Simulation summary

orthorhombic palladium ditelluride (space group Pnma) by r²SCAN+rVV10 => unscreened plasma energy of the conduction electrons 3.85 eV, smallest principal value of unscreened ħω_p 3.58 eV, lowest bulk plasmon energy 17.46 eV, −ε_1/ε_2 at 633 nm 0.55, percentage of solar radiation absorbed by an opaque slab 32 %, T_vis of a 10 nm film 20 %; vs experiment: PdTe2 (P-3m1): plasma energy 4.5 eV (roughly, in the basal plane, at a low temperature, from the optical conductivity's spectral weight, on a single crystal)
TiNi2Zn (space group P4/mmm) by DFT-r2SCAN => unscreened plasma energy of the conduction electrons 4.66 eV, smallest principal value of unscreened ħω_p 4.33 eV, lowest bulk plasmon energy 14.16 eV, percentage of solar radiation absorbed by an opaque slab 45 %, T_vis of a 10 nm film 25 %, spectral width of the hyperbolic regime 0.00 eV
Mg6AgAu5 (space group Cmmm) by DFT-r2SCAN => unscreened plasma energy of the conduction electrons 8.14 eV, smallest principal value of unscreened ħω_p 8.00 eV, lowest bulk plasmon energy 7.79 eV, −ε_1/ε_2 at 633 nm 2.0, percentage of solar radiation absorbed by an opaque slab 14 %, T_vis of a 10 nm film 23 %
monoclinic AgCu3 (space group C2/m) by DFT-r2SCAN => unscreened plasma energy of the conduction electrons 8.41 eV, smallest principal value of unscreened ħω_p 8.30 eV, −ε_1/ε_2 at 633 nm 1.8, percentage of solar radiation absorbed by an opaque slab 18 %, T_vis of a 10 nm film 44 %, spectral width of the hyperbolic regime 0.00 eV
tetragonal Mg3NiSc4 (space group P4/mmm) by DFT-r2SCAN => unscreened plasma energy of the conduction electrons 3.87 eV, smallest principal value of unscreened ħω_p 2.58 eV, lowest bulk plasmon energy 12.32 eV, −ε_1/ε_2 at 633 nm 0.39, percentage of solar radiation absorbed by an opaque slab 40 %, T_vis of a 10 nm film 36 %
tetragonal Ag2Au2Ba (space group I4/mmm) by DFT-r2SCAN => unscreened plasma energy of the conduction electrons 4.60 eV, smallest principal value of unscreened ħω_p 4.35 eV, lowest bulk plasmon energy 7.08 eV, −ε_1/ε_2 at 633 nm 0.30, percentage of solar radiation absorbed by an opaque slab 37 %, T_vis of a 10 nm film 42 %
tetragonal AlCo9V2 (space group P4/mmm) by DFT-r2SCAN => unscreened plasma energy of the conduction electrons 3.55 eV, smallest principal value of unscreened ħω_p 2.79 eV, lowest bulk plasmon energy 13.54 eV, −ε_1/ε_2 at 633 nm 0.22, percentage of solar radiation absorbed by an opaque slab 35 %, T_vis of a 10 nm film 13 %
orthorhombic NPdTi3 (space group Imma) by DFT-r2SCAN => unscreened plasma energy of the conduction electrons 2.42 eV, smallest principal value of unscreened ħω_p 1.94 eV, lowest bulk plasmon energy 13.53 eV, percentage of solar radiation absorbed by an opaque slab 46 %, T_vis of a 10 nm film 25 %, spectral width of the hyperbolic regime 0.00 eV
Sr2NiPt3Si4 (space group P-4m2) by DFT-r2SCAN => unscreened plasma energy of the conduction electrons 4.67 eV, smallest principal value of unscreened ħω_p 2.83 eV, lowest bulk plasmon energy 16.23 eV, −ε_1/ε_2 at 633 nm 0.63, percentage of solar radiation absorbed by an opaque slab 36 %, T_vis of a 10 nm film 38 %
tetragonal Ag3F8Np (space group I4/mmm) by r²SCAN+U => unscreened plasma energy of the conduction electrons 0.89 eV, smallest principal value of unscreened ħω_p 0.31 eV, lowest bulk plasmon energy 1.01 eV, transparency window width above the plasmon energy 5.28 eV, percentage of solar radiation absorbed by an opaque slab 87 %, T_vis of a 10 nm film 97 %
tetragonal Ti2YZr2 (space group P4/mbm) by DFT-r2SCAN => unscreened plasma energy of the conduction electrons 3.13 eV, smallest principal value of unscreened ħω_p 1.91 eV, lowest bulk plasmon energy 15.13 eV, percentage of solar radiation absorbed by an opaque slab 40 %, T_vis of a 10 nm film 17 %, spectral width of the hyperbolic regime 0.00 eV
PtAu6Zn (space group I4/mmm) by DFT-r2SCAN => unscreened plasma energy of the conduction electrons 6.90 eV, smallest principal value of unscreened ħω_p 6.79 eV, −ε_1/ε_2 at 633 nm 0.50, percentage of solar radiation absorbed by an opaque slab 30 %, T_vis of a 10 nm film 32 %, spectral width of the hyperbolic regime 0.00 eV
tetragonal Pd12SbY3 (space group P4/mmm) by DFT-r2SCAN => unscreened plasma energy of the conduction electrons 3.09 eV, smallest principal value of unscreened ħω_p 2.64 eV, lowest bulk plasmon energy 9.56 eV, percentage of solar radiation absorbed by an opaque slab 47 %, T_vis of a 10 nm film 21 %, spectral width of the hyperbolic regime 0.00 eV
orthorhombic AlPdSm (space group Pnma) by DFT-r2SCAN => unscreened plasma energy of the conduction electrons 3.19 eV, smallest principal value of unscreened ħω_p 2.66 eV, lowest bulk plasmon energy 13.92 eV, −ε_1/ε_2 at 633 nm 0.20, percentage of solar radiation absorbed by an opaque slab 41 %, T_vis of a 10 nm film 25 %
tetragonal BiO4Pd2 (space group I41/a) by DFT-r2SCAN => unscreened plasma energy of the conduction electrons 1.53 eV, smallest principal value of unscreened ħω_p 0.44 eV, percentage of solar radiation absorbed by an opaque slab 68 %, T_vis of a 10 nm film 61 %, spectral width of the hyperbolic regime 0.31 eV, average imaginary part of the interband relative permittivity (800–2500 nm) 6.0
cubic CdHZr3 (space group Pm-3m) by DFT-r2SCAN => unscreened plasma energy of the conduction electrons 3.42 eV, lowest bulk plasmon energy 13.75 eV, −ε_1/ε_2 at 633 nm 0.60, percentage of solar radiation absorbed by an opaque slab 39 %, T_vis of a 10 nm film 32 %, average imaginary part of the interband relative permittivity (800–2500 nm) 49
rhombohedral Pd20Sb7 (space group R-3) by DFT-r2SCAN => unscreened plasma energy of the conduction electrons 3.02 eV, smallest principal value of unscreened ħω_p 2.57 eV, −ε_1/ε_2 at 633 nm 0.26, percentage of solar radiation absorbed by an opaque slab 39 %, T_vis of a 10 nm film 31 %, average imaginary part of the interband relative permittivity (800–2500 nm) 44
orthorhombic La4PdRh3 (space group Pmm2) by DFT-r2SCAN => unscreened plasma energy of the conduction electrons 3.70 eV, smallest principal value of unscreened ħω_p 3.51 eV, lowest bulk plasmon energy 10.70 eV, percentage of solar radiation absorbed by an opaque slab 43 %, T_vis of a 10 nm film 19 %, spectral width of the hyperbolic regime 0.00 eV
orthorhombic B7CoHf3 (space group Cmcm) by DFT-r2SCAN => unscreened plasma energy of the conduction electrons 3.31 eV, smallest principal value of unscreened ħω_p 3.02 eV, lowest bulk plasmon energy 22.06 eV, percentage of solar radiation absorbed by an opaque slab 47 %, T_vis of a 10 nm film 26 %, spectral width of the hyperbolic regime 0.00 eV
cubic Ba3Rh4Sn4 (space group I-43m) by DFT-r2SCAN => unscreened plasma energy of the conduction electrons 2.11 eV, lowest bulk plasmon energy 11.30 eV, percentage of solar radiation absorbed by an opaque slab 49 %, T_vis of a 10 nm film 30 %, average imaginary part of the interband relative permittivity (800–2500 nm) 30
Sc6IrAg5 (space group Cmmm) by DFT-r2SCAN => unscreened plasma energy of the conduction electrons 4.24 eV, smallest principal value of unscreened ħω_p 3.67 eV, lowest bulk plasmon energy 11.40 eV, −ε_1/ε_2 at 633 nm 0.41, percentage of solar radiation absorbed by an opaque slab 42 %, T_vis of a 10 nm film 51 %
cubic Mg3Pt2Ti (space group Fd-3m) by DFT-r2SCAN => unscreened plasma energy of the conduction electrons 2.66 eV, lowest bulk plasmon energy 12.06 eV, −ε_1/ε_2 at 633 nm 0.09, percentage of solar radiation absorbed by an opaque slab 41 %, T_vis of a 10 nm film 18 %, average imaginary part of the interband relative permittivity (800–2500 nm) 35
cubic CaGaMgSr (space group F-43m) by DFT-r2SCAN => unscreened plasma energy of the conduction electrons 4.34 eV, lowest bulk plasmon energy 10.38 eV, −ε_1/ε_2 at 633 nm 0.36, percentage of solar radiation absorbed by an opaque slab 37 %, T_vis of a 10 nm film 26 %, average imaginary part of the interband relative permittivity (800–2500 nm) 28
tetragonal Ga3Pt4Sr2Zr (space group P-4m2) by DFT-r2SCAN => unscreened plasma energy of the conduction electrons 3.06 eV, smallest principal value of unscreened ħω_p 1.55 eV, lowest bulk plasmon energy 13.21 eV, −ε_1/ε_2 at 633 nm 0.45, percentage of solar radiation absorbed by an opaque slab 43 %, T_vis of a 10 nm film 35 %
Ce2Ni2Sn (space group Immm) by DFT-r2SCAN => unscreened plasma energy of the conduction electrons 2.52 eV, smallest principal value of unscreened ħω_p 2.41 eV, lowest bulk plasmon energy 13.15 eV, percentage of solar radiation absorbed by an opaque slab 44 %, T_vis of a 10 nm film 23 %, spectral width of the hyperbolic regime 0.00 eV
monoclinic Ga2Hf2Ru3 (space group C2/m) by DFT-r2SCAN => unscreened plasma energy of the conduction electrons 3.32 eV, smallest principal value of unscreened ħω_p 2.95 eV, lowest bulk plasmon energy 14.50 eV, percentage of solar radiation absorbed by an opaque slab 50 %, T_vis of a 10 nm film 21 %, spectral width of the hyperbolic regime 0.00 eV
tetragonal Se3Ta10Te (space group P4mm) by r²SCAN+rVV10 => unscreened plasma energy of the conduction electrons 3.37 eV, smallest principal value of unscreened ħω_p 1.49 eV, lowest bulk plasmon energy 21.48 eV, percentage of solar radiation absorbed by an opaque slab 47 %, T_vis of a 10 nm film 26 %, spectral width of the hyperbolic regime 0.00 eV
orthorhombic CaRuZn (space group Imma) by DFT-r2SCAN => unscreened plasma energy of the conduction electrons 4.29 eV, smallest principal value of unscreened ħω_p 3.57 eV, −ε_1/ε_2 at 633 nm 0.31, percentage of solar radiation absorbed by an opaque slab 39 %, T_vis of a 10 nm film 26 %, average imaginary part of the interband relative permittivity (800–2500 nm) 36
tetragonal CaLa2RhY (space group P4/mmm) by DFT-r2SCAN => unscreened plasma energy of the conduction electrons 2.96 eV, lowest bulk plasmon energy 10.24 eV, −ε_1/ε_2 at 633 nm 0.26, percentage of solar radiation absorbed by an opaque slab 43 %, T_vis of a 10 nm film 34 %, spectral width of the hyperbolic regime 0.00 eV
monoclinic C2Ta2V (space group C2/m) by DFT-r2SCAN => unscreened plasma energy of the conduction electrons 3.96 eV, smallest principal value of unscreened ħω_p 3.28 eV, lowest bulk plasmon energy 23.58 eV, percentage of solar radiation absorbed by an opaque slab 45 %, T_vis of a 10 nm film 25 %, spectral width of the hyperbolic regime 0.00 eV
Mg2Cu5Zn5 (space group Pmmm) by DFT-r2SCAN => unscreened plasma energy of the conduction electrons 7.12 eV, smallest principal value of unscreened ħω_p 6.56 eV, lowest bulk plasmon energy 12.11 eV, −ε_1/ε_2 at 633 nm 1.2, percentage of solar radiation absorbed by an opaque slab 23 %, T_vis of a 10 nm film 28 %
tetragonal Al4Ge2NiSr2 (space group I4/mmm) by DFT-r2SCAN => unscreened plasma energy of the conduction electrons 1.89 eV, smallest principal value of unscreened ħω_p 1.09 eV, lowest bulk plasmon energy 14.31 eV, percentage of solar radiation absorbed by an opaque slab 53 %, T_vis of a 10 nm film 21 %, spectral width of the hyperbolic regime 0.00 eV